Simulation summary

Calculations on In4SbAs3 (P-43m) with CHGNet 0.3.0 (machine-learned potential) yield a highest zone-centre vibration of the computed cell of 120.3 cm⁻¹ and an energy of mixing from InSb and InAs in the F-43m structure of 3.077 meV/atom.
With PBEsol+D3, we obtain for a nanosheet of Mg3ICl5 (P31m) (layer number N = 1) (remark: doubtful) an ionization energy of 7.49 eV.
Calculations on the (001) facet of ZrAs2 (zirconium diarsenide) (Pnma) (4.5 Å slab) with PBE (remark: doubtful) yield a density of states within about 0.2 eV of the Fermi level of 0.126 states/eV per atom.
Calculations on a sheet of MgFeClBr3 with r2SCAN yield a net magnetic moment of 0.67 μB/atom.
Calculations on LiCuS (P42/mmc) with PBEsol+U yield a mean electron effective mass of 0.16 m_e.
With PW91, we obtain for the (001) facet of Ni (nickel) (6.9 Å slab) a density of states within about 0.2 eV of the Fermi level of 1.757 states/eV per atom, a spin polarisation near the Fermi level of -81.25 % and a largest spin moment on one atom of 0.732 μB.
With r2SCAN, we obtain for the (0001) facet of SnO2 (stannic oxide) (P3121) (10.4 Å slab) an ionization energy of 7.68 eV. When SnO2 (P42/mnm) is measured, the ionisation energy is 7.9 eV.
With r2SCAN, we obtain for ZrTiSe4 (P2/m) a density of states within about 0.2 eV of the Fermi level of 0.129 states/eV per atom.
With PBE+D3(BJ), we obtain for a nanosheet of 4H-tin(IV) sulfide (3-layer) a calculated smallest direct gap of 1.576 eV. In experiments on bulk SnS2 (P-3m1), the smallest direct gap is 2.88 eV (optical measurement).
With PBE, we obtain for a (11-20)-oriented TiCrSe2 surface (P-3m1) (7.1 Å slab) a work function of 4.11 eV.
Calculations on AgInTe2 (R3m) with PBE (remark: doubtful) yield a mean Fermi velocity of 3.271 10⁵ m/s.
Calculations on TaNb5N10 (Cm) with PBE (remark: doubtful: it includes the strain energy of another functional's geometry) yield a formation energy of -0.90 eV/atom.